Calculated properties

According to WC, RbScS2 in P63/mmc (on the lattice of CsScS2) has a direction-averaged hole mass m$_{h}$ (harmonic mean) of 0.568 m_e.
According to DFT-HSE06, Au$_{2}$PbBaAs$_{2}$ in P$\bar{3}$m1 (+0.8% biaxial strain in the (11-20) plane) has an electronic DOS in a window of about ±0.2 eV centered on the Fermi energy of 0.105 states/eV per atom.
According to SCAN, Sn$_{3}$AuSr in I4mm has an electronic DOS in a window of about ±0.2 eV centered on the Fermi energy of 0.262 states/eV per atom.
At the DFT-PBEsol level, RuRhNi2Cu8 in I4/mmm shows a volume of 11.6 Å3/atom.
At the SevenNet-l3i5 (machine-learned potential) level, Pb$_{2}$HgCa$_{4}$ in R$\bar{3}$m shows a volume of 32.9 Å3/atom.
According to DFT-PBEsol, Ni$_{3}$CoFe$_{4}$ in P4mm (+3% biaxial strain in the (100) plane) (remark: doubtful) has a total magnetic moment per atom of 1.69 μ_B/atom.
At the BLYP level, CdMg$_{5}$ in Amm2 (on the lattice of Mg5In) shows an electronic DOS in a window of about ±0.2 eV centered on the Fermi energy of 0.399 states/eV per atom.
According to SG4, C$_{2}$H$_{5}$O$_{3}$Re in P2$_{1}$/c (at 6 GPa) (remark: doubtful) has a direction-averaged hole mass m$_{h}$ (harmonic mean) of 3.008 m_e.
According to PBEsol+DMFT, Co$_{2}$Fe$_{3}$ in P$\bar{3}$m1 (-4.5% biaxial strain in the (0001) plane) has a largest persistent d-electron local moment in the paramagnet of 2.235 μ_B and a maximum short-time (τ = 0) d-shell moment of 2.556 μ_B.
At the r2SCAN+D3(BJ) level, BiSb5Se6Te3 in P3m1 shows an electron effective mass of 0.12 m_e.
At the MACE-MPA-0 (machine-learned potential) level, Cu$_{4}$Fe$_{3}$ in R3 shows a bulk modulus of 135 GPa.
According to DFT-PBEsol, Ac$_{2}$CaO$_{4}$ in I4/mmm has a theoretical smallest direct gap of 2.469 eV.
At the DFT-r2SCAN level, Ni$_{3}$Co in P4/nmm shows a bulk modulus of 218 GPa.
At the evGW0@r2SCAN level, LiYBaTe$_{3}$ in P2$_{1}$/m shows a theoretical smallest direct gap of 1.995 eV.
At the DFT-PBEsol level, RuMoTi$_{2}$N$_{4}$ in P$\bar{6}$m2 shows an electronic DOS in a window of about ±0.2 eV centered on the Fermi energy of 0.508 states/eV per atom.
According to r2SCAN+D3(BJ), CS$_{2}$ in Pbcn (at 1.5 GPa) has a volume of 22.7 Å3/atom.
According to DFT-HSE06, CdBa$_{4}$O$_{5}$ in I4/m has a density of 6.347 g/cm3, a mean nearest-neighbour distance of 2.540 angstrom, a lattice constant a of 8.437 angstrom, a c of 5.452 angstrom and a Cd-site bond length averaged over the 6 nearest neighbours of 2.545 angstrom.
According to DFT-r2SCAN, LiCN in Pnma (+3.6% shear strain between [001] and [010]) (remark: doubtful: two programs disagree under PBEsol) has a direction-averaged hole mass m$_{h}$ (harmonic mean) of 6.512 m_e.
According to vdW-DF2, C$_{6}$H$_{2}$B$_{2}$Cl$_{2}$O$_{4}$ in P$\bar{1}$ (at 4 GPa) has an electron effective mass of 1.52 m_e.
According to DFT-r2SCAN, ThPb in R-3m has a volume of 30.4 Å3/atom. In the lab, ThPb (I41/amd) shows a volume of 29.15 Å³/atom (diffraction).
At the DFT (LDA) level, C$_{6}$H$_{9}$N$_{3}$S$_{2}$ in P2$_{1}$ (-1.5% biaxial strain in the (001) plane) shows a theoretical bandgap of 1.63 eV.
At the DFT-HSE06 level, CuSr$_{2}$O$_{2}$I in R$\bar{3}$m shows a lattice constant a of 4.087 angstrom, a c of 29.97 angstrom, a density of 4.570 g/cm3, a mean nearest-neighbour distance of 2.298 angstrom, a shortest center-to-vertex distance in the Sr coordination polyhedron of 2.444 angstrom and a maximum distance from Sr to its first-shell neighbors of 2.444 angstrom.
According to MACE-MPA-0 (machine-learned potential), WO$_{3}$ in P$\bar{4}$2$_{1}$m (+1.5% biaxial strain in the (110) plane) has a volume of 14.7 Å3/atom. In experiments on unstrained WO3 (P21/c), the volume is 13.24 Å³/atom (diffraction).
At the DFT (LDA) level, CuCPS in Cm (remark: doubtful: it includes the strain energy of another functional's geometry) shows a total energy with respect to the R3m configuration with 40% unlike-atom pairs of -47.69 meV atom⁻¹.
At the SCAN+rVV10 level, ZnPdY$_{2}$O$_{6}$ in R$\bar{3}$ shows a volume of 11.5 Å3/atom.
According to DFT-PBEsol, In$_{6}$AsSb$_{5}$ in Pmm2 has a Debye temperature from elastic wave velocities of 197.8 K.
At the SG4 level, HgNiC$_{6}$N$_{6}$ in Fm$\bar{3}$m shows a bulk modulus of 48 GPa.
According to DFT-r2SCAN, As3Ce2Ir4Mn in P-4m2 (remark: not the ground state; doubtful: the cell isn't fully relaxed) has a total magnetic moment per atom of 0.56 μ_B/atom.
According to SevenNet-0 (machine-learned potential), Pb$_{3}$AsO$_{4}$F$_{3}$ in P1 has a formation energy per atom of -1.73 eV per atom.
According to DFT-PBEsol, ZnSrSi in Pnma has a volume of 21.2 Å3/atom.
According to DFT-PBEsol, NiCo$_{2}$Fe$_{5}$ in I4/mmm (+1% biaxial strain in the (001) plane) has an electronic DOS in a window of about ±0.2 eV centered on the Fermi energy of 0.886 states/eV per atom, a degree of spin polarisation around E$_{F}$ of -63.79 %, a largest on-site spin moment of 2.657 μ_B, a strain energy of 1.397 meV atom⁻¹ and an average in-plane normal stress (+ tensile, − compressive) of 2.247 GPa.
According to DFT-r2SCAN, Ru$_{3}$Mo$_{2}$ in P3m1 (at 4 GPa) has a volume change of -1.296 %.